Simulation summary

[MACE-MPA-0 (machine-learned potential)] BaMgHfZrO6 (I-4): lowest Γ-point phonon frequency excluding acoustic modes (imaginary reported as negative) = -139.9 1/cm
[MS2] TiWGe (P-62m): N(E) within ~0.2 eV of E_F = 0.814 states/eV per atom
[PBE+U] EuNb6Sn4Ge (R-3m): maximum spin magnetic moment on a single atom = 6.690 μB
[PBEsol] WC-type MoN (P-6m2): cell volume per atom = 9.9 Å³ per atom; vs measured: MoN (P63mc): volume 10.01 Å³/atom (diffraction)
[MS2] ZrS (P4/nmm): N(E) within ~0.2 eV of E_F = 0.619 states/eV per atom, mean Fermi speed = 5.030 10⁵ m/s
[PET-OMAD-S (machine-learned potential)] Y2InGaO6 (P-6m2), at 16 GPa: cell volume per atom = 12.1 Å³ per atom
[PET-OMat-S (machine-learned potential)] FeAl2 (I4/mmm), on the lattice of RuAl2: bulk modulus = 84 GPa
[PBEsol] FeIr3Sn4 (R3), +0.8% biaxial strain in the (0001) plane (remark: not the ground state): cell volume per atom = 17.0 Å³ per atom
[PBE] Zr2TiC3 (P-3m1): cell volume per atom = 12.1 Å³ per atom
[MACE-MPA-0 (machine-learned potential)] Li2InGaO4 (C2/m): bulk modulus = 97 GPa
[PBEsol] Cu2InAlO4 (P-3m1), +3% biaxial strain in the (10-10) plane (remark: doubtful): E(ε) − E(0) = 20.15 meV/atom, mean in-plane stress σ_∥ (positive = tensile) = 9.401 GPa
[optB88-vdW] LaLuF6 (P2/m) (remark: doubtful): hole effective mass (harmonic mean over directions) = 5.601 mₑ
[PBEsol] LiNbSe3 (R-3c): formation energy per atom = -0.71 eV per atom
[PET-OMAD-S (machine-learned potential)] Sn3SeTe2 (P-3m1), -2.25% biaxial strain in the (0001) plane (remark: without LO-TO splitting): highest-frequency Γ mode without LO–TO splitting = 136 1/cm
[SevenNet-l3i5 (machine-learned potential)] CaNi2Si (P63/mmc): cell volume per atom = 16.8 Å³ per atom; vs measured: volume 17.16 Å³/atom (diffraction)
[r2SCAN] alpha-Fe: N(E) within ~0.2 eV of E_F = 0.755 states/eV per atom, mean Fermi speed = 4.440 10⁵ m/s, near-E_F spin polarization = -67.44 %, modulus of rigidity (Hill average) = 66.48 GPa, aggregate Young's modulus Y (VRH) = 177.9 GPa, C11 = 230.9 GPa; vs measured: shear modulus 82 GPa (polycrystal, electrolytic), Young's modulus 211 GPa (bcc), C11 226 GPa (α, 298 K)
[PBE] ordered Sn0.5Ge0.5O2 (I-4m2): cell volume per atom = 12.5 Å³ per atom
[r2SCAN] ordered Mg0.2Zn0.8O (C2/m), -1.5% biaxial strain in the (001) plane, other dimensions held (remark: doubtful): hole effective mass (harmonic mean over directions) = 0.877 mₑ
[PBEsol] marcasite-type OsP2, +2% uniaxial strain along [100], other dimensions held (remark: doubtful): average ε_∞ = 18.25, long-wavelength refractive index n_∞ averaged over polarisation directions = 4.272
[LDA] BaVSe3 (P63/mmc), no spin: cell volume per atom = 22.8 Å³ per atom; vs measured: BaVSe3 (P63/mmc): volume 24.87 Å³/atom (diffraction)
[PBE] Al6P5As (P-4m2), at 2 GPa: cell volume per atom = 20.8 Å³ per atom
[MACE-MPA-0+D3(BJ) (machine-learned potential)] InGaSSe (P-6m2), at 2 GPa: cell volume per atom = 24.4 Å³ per atom
[PBE] CdMg2O3 (Cm): mean distance d_avg of the 4 nearest atoms from the Mg site = 2.020 Å
[PBEsol] half-Heusler HfPtGe: bulk modulus = 165 GPa